DFT results

Calculations on InCuNiSn (F-43m) with PET-OMat-S (machine-learned potential) yield a volume of 18 Å³/atom.
When MnTe (P63/mmc) is measured, the ordered moment is 4.62 μB (for Mn, at 2 K, by neutron diffraction, on a single crystal). Calculations on MnTe (P63/mmc) (+1% biaxial strain parallel to (11-20)) with DFT-LDA yield a mean Fermi velocity of 3.201 10⁵ m/s, a largest spin moment on one atom of 4.215 μB, an energy relative to the unstrained cell of 1.034 meV/atom and a mean in-plane stress, positive in tension of 0.936 GPa.